Lattice constant c: calculated and measured

Sr3NiIrO6 (R-3c): calculated: PBE+U 11.31 Å; GGA-PBEsol 11.23 Å; r²SCAN 11.06 Å | experiment: 11.132 Å (K4CdCl6 type); 11.168 Å (rhombohedral K4CdCl6-type spin chain, powder, 2 K, hexagonal setting, neutron diffraction); 11.2 Å (powder X-ray diffraction); 11.165 Å (rhombohedral chain structure (K4CdCl6-type), 100 K, hexagonal setting, neutron powder diffraction)
GdScGe (I4/mmm): calculated: GGA-PBEsol 15.55 Å | experiment: 15.524 Å (powder X-ray diffraction); 15.598 Å (295 K, powder diffraction)
α-CW2 (P-3m1): calculated: GGA-PBEsol 4.649 Å; r²SCAN 4.652 Å | experiment: 4.73 Å (anti-CdI2 type); 4.728 Å (α, C6 type, at 33.3 at.% C)
Hg3B2O6 (R-3c): calculated: PBE+D3(BJ) 13.26 Å | experiment: 13.052 Å (293 K, diffraction)
NaOsF6 (R-3): calculated: HSE06 7.268 Å | experiment: 14.7 Å (powder XRD)
KHgAs (P63/mmc): calculated: GGA-PBEsol 9.961 Å; r²SCAN 9.95 Å | experiment: 9.986 Å (single crystal, X-ray diffraction of); 9.976 Å (diffraction)
Sm2CN2O2 (P-3m1): calculated: GGA-PBEsol 8.137 Å | experiment: 8.267 Å (powder X-ray diffraction)
K2Ce(PO4)2 (I41/amd): calculated: PBE0 17.72 Å; GGA-PBE 17.93 Å; r²SCAN 17.72 Å | experiment: 16.68 Å (diffraction)